Simulation summary

crystal & space group & system & method & result & observed \\
\hline
niobium monophosphide & #109 & uniaxially strained by -3% along [110] & r2SCAN & strain energy 17.92 meV per atom; uniaxial stress (+ tensile, − compressive) -11.88 GPa & - \\
ordered Ta₀.₅Nb₀.₅N & #8 & uniaxially strained by -1.2% along [001] & LDA & density of electronic states g(E) within roughly 0.4 eV on either side of the Fermi level 0.131 states/eV per atom; strain energy 2.316 meV per atom; uniaxial stress (+ tensile, − compressive) -5.379 GPa & - \\
Li2MgPb & P63/mmc & - & PBEsol & bulk modulus B 29 GPa & - \\
rorisite (CaFCl) & P4/nmm & +3.6% biaxial strain in the (100) plane, other dimensions held & PBE & static dielectric constant κ 16.8 & - \\
Cl1 In2 Sb1 & #187 & - & r2SCAN+rVV10 & computed bandgap 0.00 eV & - \\
galena (lead sulphide) & - & pressure: 2 GPa & PBEsol & melting point 1487 K & PbS (Fm-3m) at ambient pressure: melting point = 1109 °C, or 1382 K \\
rock-salt tin(II) sulfide & - & - & r2SCAN & bulk modulus B 59 GPa & SnS (Pnma): bulk modulus = 36.6 GPa (synchrotron powder XRD under pressure) \\
PbSO3 & P21/m & -2% uniaxial strain along [001] & PET-OMat-S (machine-learned potential) & strain energy 0.906 meV per atom; uniaxial stress (+ tensile, − compressive) -0.961 GPa & - \\
ordered GeS₀.₁₂₅Se₀.₃₇₅Te₀.₅ & #6 & uniaxially strained by +0.8% along [010] & rev-vdW-DF2 & distance from S to its farthest first-shell neighbor 2.568 Å; average strain perpendicular to the loading direction -0.286 % & - \\
As4 B2 Ba3 & #19 & - & PBEsol & conduction-band effective mass 0.58 m_0 & - \\
Bi5 Sb1 Se4 Te5 & #8 & (001) in-plane biaxial strain of +1.2% & PBE+D3(BJ) & average volume per atom 31.2 Å³ per atom & - \\
Ge1 Hf1 O6 Sr2 & #225 & - & PBEsol & formation enthalpy -2.93 eV per atom & - \\
ordered CuGa₀.₅Al₀.₅O₂ & #164 & - & B3LYP & computed bandgap 3.31 eV & CuGa0.5Al0.5O2 (alloy, R-3m): band gap = 2.84 eV (optical absorption) \\
RbLiMgF₄ (rubidium lithium magnesium fluoride) & #123 & - & LDA & average volume per atom 13.9 Å³ per atom & - \\
ordered Sc₀.₂₅Ga₀.₂₅Al₀.₅N & #6 & uniaxially strained by +0.75% along [010] & PBEsol & computed bandgap 2.95 eV & - \\
B2 TiAu & - & - & PBE & net magnetic moment μ 0.51 μB/atom & - \\
ordered RuGe₀.₂₅Si₀.₇₅ & #146 & - & MACE-MPA-0 (machine-learned potential) & G_H 107.2 GPa; E_Hill 266.0 GPa; C11 341.5 GPa; C12 110.4 GPa; C13 73.08 GPa; C33 341.1 GPa & - \\
TaVS5 & Pm & - & LDA & net magnetic moment μ 0.00 μB/atom & - \\
W2MoSi6 & C222 & -1% biaxial strain in the (010) plane & PBEsol & average volume per atom 13.1 Å³ per atom & - \\
barium monogermanide & #63 & - & PBE+SOC & density of electronic states g(E) within roughly 0.2 eV on either side of the Fermi level 0.315 states/eV per atom; mean Fermi speed 3.566 10⁵ m/s & - \\
Al4PAs3 & Pmm2 & - & PBEsol & computed bandgap 1.24 eV & - \\
C1 Cd2 K4 S2 & #123 & pressure: 0.5 GPa & r2SCAN & density of electronic states g(E) within roughly 0.2 eV on either side of the Fermi level 0.455 states/eV per atom & - \\
PF5 & P63/mmc & +6.75% shear strain between [1-100] and [0001] & PBEsol+D3(BJ) & conduction-band effective mass 0.88 m_0 & - \\
KP₂ (potassium phosphide) & #227 & - & TPSS & average volume per atom 20.6 Å³ per atom & - \\
h-boron nitride & - & - & LDA & G_H 98.90 GPa; E_Hill 243.4 GPa & Young's modulus = 35 GPa (hexagonal, ceramic, hot-pressed, perpendicular direction); BN (cubic (c-BN), F-43m): shear modulus = 405 GPa \\
PdAs (palladium arsenide) & #36 & - & PET-OMat-S (machine-learned potential) & average volume per atom 17.7 Å³ per atom & - \\
tetragonal lead titanium oxide & - & - & PBEsol & orientationally averaged effective hole mass (harmonic average) 0.480 m_0 & - \\
ZrSnPtSe₆ (zirconium tin platinum selenide) & #146 & - & rev-vdW-DF2 & conduction-band effective mass 1.22 m_0 & - \\
ordered SrIn₀.₈Al₀.₂ & #123 & - & PBEsol & average volume per atom 31.5 Å³ per atom & - \\
Mg3ZnS3Se & Pm & - & r2SCAN & formation enthalpy -1.45 eV per atom & - \\
WC-type vanadium monocarbide & - & +2% (0001) biaxial strain, out-of-plane dimension fixed & LDA & density of electronic states g(E) within roughly 0.2 eV on either side of the Fermi level 1.165 states/eV per atom; mean Fermi speed 2.389 10⁵ m/s; maximum site-projected spin moment 0.000 Bohr magnetons & - \\
Hf3 O8 Si1 & #215 & - & revPBE & average volume per atom 10.8 Å³ per atom & - \\